Simulation summary

trigonal Cd₆S₅Se [P3̄m1, trigonal]; GGA-PBEsol; volume: 20.2 A^3/atom
orthorhombic PbHfS₃ [Pnma, orthorhombic]; SevenNet-l3i5 (machine-learned potential); volume: 24.8 A^3/atom; vs experiment: volume 23.40 Å³/atom (diffraction)
tetragonal Sr₂HfZrO₆ [I4/m, tetragonal], -1.5% isotropic strain within the (001) plane; GGA-PBE; volume: 13.7 A^3/atom
Re2AgIn [P4/mmm]; r²SCAN; volume: 16.6 A^3/atom
rhombohedral InGa₂AlAs₄ [R3m, rhombohedral]; GFN1-xTB (tight binding); volume: 23.8 A^3/atom
Zn6S5Te [Cm]; Stillinger-Weber (force field); volume: 21.4 A^3/atom
monoclinic YScTa₂O₈ [P2, monoclinic], +0.75% isotropic strain within the (010) plane; r²SCAN; volume: 12.3 A^3/atom
tetragonal KLaSn₂Se₆ [P4/mmm, tetragonal]; r²SCAN; volume: 29.2 A^3/atom